high quartz (SiO2), -2% biaxial strain in the (0001) plane; PBE+D3(BJ); strain energy per atom 4.075 meV/atom; average in-plane normal stress (+ tensile, − compressive) -2.336 GPa
ordered In0.5Ga0.5Te (space group P-6m2); RPBE; calculated minimum direct band gap 0.330 eV
LuFe2O4 (space group C2/m), -1% biaxial strain in the (001) plane; PW91; magnetization M 0.00 Bohr magnetons per atom [expt.: unstrained LuFe2O4 (charge-ordered layered rhombohedral-derived, R-3m): saturation moment per atom 0.4143 μB (magnetisation)]
InAl5Sb6 (space group P3m1); rev-vdW-DF2; V/N 31.3 Å3/atom
CaCu5-type LaCo5 (space group P6/mmm), -0.5% uniaxial strain along [1-100]; PET-OMat-S (machine-learned potential); strain energy per atom 0.040 meV/atom; stress along the uniaxial loading direction (positive for tension) -0.279 GPa
GeSi2 (space group Imma); DFT (PBEsol); minimum optical phonon frequency ω_min at the Γ point (imaginary modes negative) 97.65 cm-1
In2Al2BN5 (space group R3m), at 12 GPa; DFT (PBE); volume change -6.360 %
ordered HfSi0.5Ge0.5O4 (space group P2/m); DFT-LDA (remark: doubtful: it includes the strain energy of another functional's geometry); ΔEf -3.07 eV atom⁻¹